1. BaLaTi2O5 (P4/mmm): LDA near-Fermi-level density of states (DOS, window half-width ≈ 0.2 eV) 0.381 states/eV per atom
2. As3Ge2PZn2 (C2): SevenNet-l3i5 (machine-learned potential) (remark: without LO-TO splitting) maximum zone-center phonon frequency (no LO-TO splitting) 323 1/cm
3. AgCu5Ti2W2 (P4mm): BLYP magnetic moment 0.00 μB/atom
4. TiTe2 (P63/mmc): rev-vdW-DF2 near-Fermi-level density of states (DOS, window half-width ≈ 0.2 eV) 0.509 states/eV per atom
5. AgNa2PS4 (I-4), in the Na2AgAsS4 lattice: LDA theoretical band gap 1.69 eV
6. Cu2LaO4Y (P-3m1): GAM electron effective mass 1.01 mₑ
7. Cu3Ru2Ti5 (P3m1), in the Ti5Cu3Al2 lattice: PBEsol near-Fermi-level density of states (DOS, window half-width ≈ 0.2 eV) 1.093 states/eV per atom
8. C2H8AtN (C2/m): HSE06+BSE binding energy of the lowest zero-momentum exciton 0.961 eV, lowest bright exciton energy 3.867 eV, n(589 nm) with excitonic effects 1.970
9. Ag2GaInTe4 (I-42m): HSE06 theoretical band gap 0.63 eV [measured: AgGa0.5In0.5Te2 (alloy, I-42d): band gap = 1.16 eV (film, 295 K, optical absorption edge)]
10. CSi5Sn4 (R3m): PET-OMAD-S (machine-learned potential) volume per atom 23.1 A^3/atom
11. H2SiSr3 (Cmcm): HSE06 theoretical lowest direct band-gap energy E_dir 0.815 eV
12. C2Ge2TiZr3 (P3m1): r²SCAN near-Fermi-level density of states (DOS, window half-width ≈ 0.2 eV) 0.373 states/eV per atom, shear modulus (VRH average) 92.27 GPa, polycrystalline Young's modulus (Hill) 230.5 GPa, c11 262.7 GPa, c12 82.69 GPa, c13 105.2 GPa
13. C4NV5 (R-3m), in the Nb5C4N lattice: r²SCAN (remark: doubtful) near-Fermi-level density of states (DOS, window half-width ≈ 0.2 eV) 0.582 states/eV per atom, spin polarization near the Fermi level 38.07 %, maximum local spin moment 1.308 μ_B
14. rhombohedral Sb2Se3: HSE06 theoretical band gap 0.31 eV [measured: Sb2Se3 (phase not stated): band gap = 1.2 eV (direct, approximate)]
15. Nb2PdSe6 (C2/m): r2SCAN+D3(BJ) smallest first-neighbour distance of selenium 2.448 Å, distance from Se to its farthest first-shell neighbor 2.738 Å
16. Ge3MnS2Te2 (R-3m): r²SCAN unit cell dimension a 4.003 Å, c-axis length 38.89 Å, mass density 5.466 g/cm3, mean distance to the closest neighbouring atom 2.795 Å